Calculated properties

compound; space group; system; functional; remark; result; experiment
Ba2MnS3; Pnma; -; r2SCAN meta-GGA; not the ground state; "harmonic average of the effective mass of holes over crystal directions 0.786 m_0; highest spin moment of any atom 4.096 μB"; ordered moment 3.38 μB (orthorhombic Pnma, single crystal, for Mn, 4 K, single-crystal neutron diffraction)
Al4N2AsSb; Pmm2; (100) plane strained biaxially by +1%; HSE06 hybrid DFT; -; computed VBM–CBM gap 0.00 eV; -
Ta4NbGa3; I4/mmm; -; GGA-PBEsol; -; formation energy from the elements -0.15 eV atom⁻¹; -
In2ScAl5N8; Cm; -; DFT-LDA; -; harmonic average of the effective mass of holes over crystal directions 1.235 m_0; -